1. (11-20)-oriented NbCrAlC surface in P-6m2, d_slab = 6.0 Å: DFT (PBEsol) workfunction 3.84 eV
2. NbCrGe in P-62m, (10-10) surface, 11.6 Å film: DFT (PBEsol) (remark: doubtful) electronic density of states near the Fermi level (within about 0.2 eV) 0.823 states/eV per atom
3. Bi2TaNb3Ge4Sb2 in I4mm: DFT (PBEsol) electronic density of states near the Fermi level (within about 0.4 eV) 0.303 states/eV per atom, alloy formation enthalpy from the P4mm parent compounds BiNb2Ge2Sb and BiTa2Ge2Sb -2.538 meV per atom
4. ordered GeS1.75Se0.25 in P3m1, P_S (site 2 of 7), 14.3% P doping: PBE+D3(BJ) lattice parameter a 3.403 Å, c lattice constant 23.39 Å, doped-site bond distance d_avg, averaged over the 3 nearest neighbours 2.534 Å, volumetric strain based on volume per atom -0.502 %
5. ordered AlTe0.5S0.5, 2D form: GLLB-SC hole effective mass (harmonic mean over directions) 0.231 m_0
6. In5Ga2AlP8 in Pm: DFT (PBEsol) enthalpy of formation -0.27 eV/atom
7. AlGaO3 in R32, V_O× (site 2 of 2), 40-atom cell, chemical potentials of the pure elements: DFT (PBEsol) formation enthalpy 5.06 eV
8. Sr2TiPbO6 in P4mm: DFT (PBE) static relative permittivity 30.5
9. Mg3Zn2CdTe6 in P31m: RPBE+D3 electron effective mass m* 0.13 m_0
10. orthorhombic GeSe, 2D form, 1-layer: rVV10 EA 3.55 eV; vs experiment: GeSe (Pnma): electron affinity 4.27 eV (ionisation energy less the band gap)
11. tetrataenite (NiFe): EAM (force field) average volume per atom 10.3 Å^3/atom; vs experiment: volume 11.49 Å³/atom (diffraction)
12. IrAuIn4 in R-3m, (11-20) surface, 9.2 Å film: DFT (PBE) mean nearest-neighbor separation 2.741 Å, slab thickness between the outermost nuclei 7.238 Å, closest atom–atom distance 2.700 Å